formula & space group & system & theory & remark & result & experimental value \\
\hline
LaIrIn4 & Pmma & (001) surface, 14.9 Å film & SOGGA & - & DOS within ~0.2 eV of E_F 0.434 states/eV per atom & - \\
Al4 Pt2 Ta1 Ti1 & Pmm2, No. 25 & neutral C interstitial, 32-atom cell, from the pure elements & PET-OMat-S (machine-learned potential) & - & formation enthalpy 0.60 eV & - \\
As3 Ga5 In1 Sb3 & Cm, No. 8 & Hg-on-Ga substitution (site 4 of 5), 10% Hg & r2SCAN & - & unit-cell edge length a 21.99 angstrom; length of lattice vector b 4.194 angstrom; cell parameter along the c axis 7.427 angstrom; average distance from the impurity site to the 4 nearest atoms 2.707 angstrom; atomic volume change ΔΩ/Ω_0 1.235 % & - \\
cubic Yb4As3 & - & - & MS0 & - & DOS within ~0.4 eV of E_F 0.606 states/eV per atom & - \\
(110) Co1 Hf1 Sc1 Zn1 surface & P4mm, No. 99 & 9.0 Å film & r2SCAN & - & E_surf 1.76 J m-2 & - \\
B2 PdAl & Pm-3m, No. 221 & Na-on-Pd substitution, 1 in 16 & PBEsol & - & substitution energy 2.84 eV & - \\
C4 Ge7 Si5 & P1, No. 1 & P-on-C substitution (site 1 of 4), 1 in 8 & HSE06 & doubtful: it includes the strain energy of another functional's geometry & substitution energy -1.23 eV & - \\
Ga2 In2 S3 Se1 & Cm, No. 8 & free-standing 2D crystal, 1 layer & r2SCAN+D3(BJ) & - & computed min. direct gap 2.486 eV & - \\
As2 Ba1 Ru2 & - & (101) surface slab, about 8 Å thick (on the ordered crystal's own axes) & WC & - & workfunction 4.22 eV & - \\
(10-10) Al3 Rh1 Sn2 Y3 surface & P-62m, No. 189 & 18.6 Å film & r2SCAN+SOC & doubtful: it includes the strain energy of another functional's geometry & E_surf 1.05 J m-2 & - \\
L10 CoPt & - & - & r2SCAN & - & unit-cell edge length a 2.674 angstrom; cell parameter along the c axis 3.731 angstrom & a = 2.691, c = 3.684 Å (diffraction) \\
Nb6Mo5Ge & C2/m & Ta substituting for Mo (site 3 of 3), 1 in 10 & PBEsol & - & DOS within ~0.4 eV of E_F 0.660 states/eV per atom & - \\